monoclinic In₂BNP₂ [Cm], [001] axis strained uniaxially by -0.75% by MACE-MPA-0 (machine-learned potential) => strain energy per atom 0.144 meV/atom, uniaxial stress (tension positive) -0.346 GPa
NaBaSF [P4/nmm], +3.6% uniaxial strain along [001], other dimensions held by DFT (PBEsol) => frequency of the lowest Γ-point optical mode (negative values denote imaginary frequencies) 59.83 cm-1, ε_∞ (isotropic average) 3.785, directionally averaged long-wavelength refractive index 1.945, optical birefringence (extraordinary minus ordinary) -0.078
hexagonal Ga₂CuAgO₄ [P6̄m2], 3 GPa by r2SCAN+D3(BJ) => V/N 11.3 Å3/atom
indium(III) antimonide-I by r2SCAN meta-GGA => V/N 35.3 Å3/atom [experimental value: volume 34.12 Å³/atom (diffraction)]
tetragonal GaNi₂Pd [P4/mmm], -1.6% (110) biaxial strain by r2SCAN meta-GGA (remark: without LO-TO splitting) => ω_max(Γ) 277 cm-1
tetragonal CuCo₂Ta [P4/mmm] by r2SCAN meta-GGA => 300 K lattice-scattering resistivity in the basal plane 9.899 micro-ohm cm, phonon contribution to the c-axis resistivity at 300 K 9.868 micro-ohm cm, electron-phonon coupling strength λ 0.069, 300 K electron mean free path 37.90 nm
tetragonal ordered HfSi₀.₅Ge₀.₅O₄ [I4̄m2] by r2SCAN meta-GGA => V/N 11.2 Å3/atom
CuAl2-type iron digermanide, [001] axis strained uniaxially by -2.4% by HSE06 hybrid DFT (remark: doubtful) => V/N 14.8 Å3/atom
tetragonal ordered AlP₀.₂₅As₀.₇₅ [P4̄m2] by PET-OMAD-S (machine-learned potential) (remark: without LO-TO splitting) => ω_max(Γ) 425 cm-1
Pb2CdSnSe4 [P2/m] by MACE-MPA-0 (machine-learned potential) => frequency of the lowest Γ-point optical mode (negative values denote imaginary frequencies) 30.79 cm-1
BSi2P [I-42d], at 6 GPa by DFT (PBEsol) => V/N 14.4 Å3/atom
orthorhombic PdLaAs [Cmcm] by DFT (PBEsol) => V/N 21.7 Å3/atom
rhombohedral In₄PBiSb₂ [R3m] by PET-MAD-S 1.6 (machine-learned potential) => elastic constant C44 19.03 GPa, isotropic Poisson ratio (VRH) 0.296, polycrystalline longitudinal sound velocity 3.511 km/s, polycrystalline transverse sound velocity 1.889 km/s, elastic Debye temperature θ_D 195.2 K
tetragonal NiCo₂Al [P4/mmm] by HISS (remark: doubtful: it relaxed to a cell whose proportions differ from the given one's by over 8%) => DOS within ~0.4 eV of E_F 0.210 states/eV per atom, spin polarization ratio near the Fermi energy -4.20 %, maximum site-projected spin moment 1.827 μ_B
orthorhombic AlAuSeTe [I2₁2₁2₁] by PET-MAD-S 1.6 (machine-learned potential) (remark: without LO-TO splitting) => ω_max(Γ) 355 cm-1
Ta3VRh4 [I4/mmm] by PET-OMat-S (machine-learned potential) => V/N 15.4 Å3/atom